Computed values

crystal, symmetry, system, experiment, theory, remark, result
Sr2SnF8, "C2/m, monoclinic", "substitutional Nb impurity at the Sn site, 1 in 4", -, r2SCAN+rVV10, -, calculated widest DOS gap near the Fermi level E_F 4.147 eV; calculated ε(lowest unoccupied) − ε(highest occupied) 1.139 eV
Cd3Hg4ZnTe8, "Pm, monoclinic", "neutral Te antisite on the Hg site (site 2 of 4), 32-atom cell", -, hybrid DFT (HSE06), -, calculated widest DOS gap near the Fermi level E_F 0.829 eV; calculated ε(lowest unoccupied) − ε(highest occupied) 0.829 eV
Zn4Se3Te, "I-42m, tetragonal", -, -, hybrid DFT (HSE06), -, calculated widest DOS gap near the Fermi level E_F 2.244 eV; calculated ε(lowest unoccupied) − ε(highest occupied) 2.244 eV
In5Ga3P4As4, Cm, "Ru substituting for Ga (site 2 of 3), 1 in 6", -, HISS, -, calculated widest DOS gap near the Fermi level E_F 0.217 eV; calculated ε(lowest unoccupied) − ε(highest occupied) 0.000 eV
tetragonal perovskite potassium manganese fluoride, "I4/mcm, tetragonal", -, -, AM05, -, calculated widest DOS gap near the Fermi level E_F 2.710 eV; calculated ε(lowest unoccupied) − ε(highest occupied) 2.710 eV
Ni2SiO4, Fd-3m, -, -, SCAN+rVV10, -, calculated widest DOS gap near the Fermi level E_F 2.484 eV; calculated ε(lowest unoccupied) − ε(highest occupied) 2.484 eV
In2GaP3, "R3, rhombohedral", "substitutional Si impurity at the In site (site 2 of 2), 1 in 16", -, hybrid DFT (HSE06), -, calculated widest DOS gap near the Fermi level E_F 1.577 eV; calculated ε(lowest unoccupied) − ε(highest occupied) 0.000 eV
vanadium pentoxide, "Cc, monoclinic", -, V2O5 (Pmmn): band gap = 2.23 eV, SCAN+rVV10, -, calculated widest DOS gap near the Fermi level E_F 1.903 eV; calculated ε(lowest unoccupied) − ε(highest occupied) 1.903 eV
LaNbO4, I41/a, "Zn substituting for Nb, 1 in 10", "undoped LaNbO4 (monoclinic fergusonite, C2/c): band gap = 4.35 eV (powder, UV-vis diffuse reflectance)", hybrid DFT (HSE06), -, calculated widest DOS gap near the Fermi level E_F 3.748 eV; calculated ε(lowest unoccupied) − ε(highest occupied) 0.347 eV; total spin magnetic moment of the cell 3 Bohr magnetons; largest single-site spin moment (m_max) 0.598 Bohr magnetons
chalcopyrite copper aluminum diselenide, "I-42d, tetragonal", -, band gap = 2.67 eV (chalcopyrite), r2SCAN+D3(BJ)+SOC, -, calculated widest DOS gap near the Fermi level E_F 1.570 eV; calculated ε(lowest unoccupied) − ε(highest occupied) 1.570 eV
La2Si2O7, C2/m, "S substituting for O (site 1 of 3), 1 in 21", -, hybrid DFT (HSE06), -, calculated widest DOS gap near the Fermi level E_F 5.551 eV; calculated ε(lowest unoccupied) − ε(highest occupied) 5.551 eV
cubic boron arsenide, "F-43m, cubic", "substitutional Cl impurity at the As site, 1 in 27", "undoped BAs (zincblende, F-43m): band gap = 1.83 eV (single crystal, UV-Vis transmission)", hybrid DFT (HSE06), -, calculated widest DOS gap near the Fermi level E_F 0.739 eV; calculated ε(lowest unoccupied) − ε(highest occupied) 0.099 eV
KP2BiSe6, P21, "neutral Se-on-Bi antisite, 40-atom cell", -, hybrid DFT (HSE06), -, calculated widest DOS gap near the Fermi level E_F 1.308 eV; calculated ε(lowest unoccupied) − ε(highest occupied) 0.972 eV; total spin magnetic moment of the cell 1 Bohr magnetons; largest single-site spin moment (m_max) 0.256 Bohr magnetons
AlPS3Se, "P1, triclinic", "substitutional Br impurity at the S site (site 2 of 3), 1 in 18", -, hybrid DFT (HSE06), -, calculated widest DOS gap near the Fermi level E_F 1.319 eV; calculated ε(lowest unoccupied) − ε(highest occupied) 1.319 eV; total spin magnetic moment of the cell 1 Bohr magnetons; largest single-site spin moment (m_max) 0.254 Bohr magnetons
CdZn3Se4, "Pmm2, orthorhombic", "neutral Se vacancy (next to 1 Cd and 3 Zn), 32-atom cell", "CdZn3Se4 (alloy, F-43m): band gap = 2.46 eV (film, 15 K, photoluminescence)", DD-RSH-CAM, -, calculated widest DOS gap near the Fermi level E_F 2.544 eV; calculated ε(lowest unoccupied) − ε(highest occupied) 2.544 eV
In3GaN4, "R-3m, rhombohedral", "neutral Ga antisite on the In site (site 2 of 2), 32-atom cell", -, hybrid DFT (HSE06), -, calculated widest DOS gap near the Fermi level E_F 1.036 eV; calculated ε(lowest unoccupied) − ε(highest occupied) 1.036 eV
Ba3MnSn2O9, "P-3m1, trigonal", "neutral Sn vacancy, 30-atom cell", -, DD-r2SCANH, "doubtful: the run may have ended in a false, metastable or unconverged electronic or spin state", calculated widest DOS gap near the Fermi level E_F 0.594 eV; calculated ε(lowest unoccupied) − ε(highest occupied) 0.000 eV; total spin magnetic moment of the cell 4 Bohr magnetons; largest single-site spin moment (m_max) 2.915 Bohr magnetons
LiH2SeI, Pmma, -, -, DFT-PBEsol, -, calculated widest DOS gap near the Fermi level E_F 3.086 eV; calculated ε(lowest unoccupied) − ε(highest occupied) 3.086 eV
KHClI, "Pm, monoclinic", -, -, CAM-B3LYP, -, calculated widest DOS gap near the Fermi level E_F 7.459 eV; calculated ε(lowest unoccupied) − ε(highest occupied) 7.459 eV
Ba2IrO4, "P4/mmm, tetragonal", -, "Ba2IrO4 (I4/mmm): band gap = 0.11 eV (film, 295 K, optical absorption edge), ordered moment = 0.34 μB (for Ir, muon spin rotation)", CAM-B3LYP, not the ground state, calculated widest DOS gap near the Fermi level E_F 4.897 eV; calculated ε(lowest unoccupied) − ε(highest occupied) 4.897 eV; largest single-site spin moment (m_max) 1.475 Bohr magnetons
gallium phosphide, -, "substitutional Ag impurity at the Ga site, 1 in 27", "undoped GaP (zincblende, F-43m): band gap = 2.3 eV (300 K)", DFT (LDA), "doubtful: the moment doesn't fit the electron count, so bands are partly filled on this k-mesh", calculated widest DOS gap near the Fermi level E_F 1.142 eV; calculated ε(lowest unoccupied) − ε(highest occupied) 0.000 eV
wurtzite indium phosphide, "P63mc, hexagonal", -, "InP (P63mc): band gap = 1.42 eV (nanostructure, 300 K, photoluminescence)", CAM-B3LYP, -, calculated widest DOS gap near the Fermi level E_F 3.737 eV; calculated ε(lowest unoccupied) − ε(highest occupied) 3.737 eV
rutile hafnium oxide, -, -, "HfO2 (monoclinic, P21/c): band gap = 6.0 eV (approximate)", DFT (r2SCAN), -, calculated widest DOS gap near the Fermi level E_F 4.527 eV; calculated ε(lowest unoccupied) − ε(highest occupied) 4.527 eV
AlPSiS, -, "neutral Si antisite on the Al site in a sheet, 48-atom cell", -, HSE12s, -, calculated widest DOS gap near the Fermi level E_F 2.239 eV; largest single-site spin moment (m_max) 0.032 Bohr magnetons